Calculated properties

At the r2SCAN+rVV10 level, Ag₃AsS₄ in Pmn2₁ shows a volume of 21.8 Å³/atom. Measurements on it find a volume of 22.33 Å³/atom (diffraction). According to HSE06 hybrid DFT, Zr₂SrN₂I₄ in P2₁/m has a calculated band gap of 2.15 eV.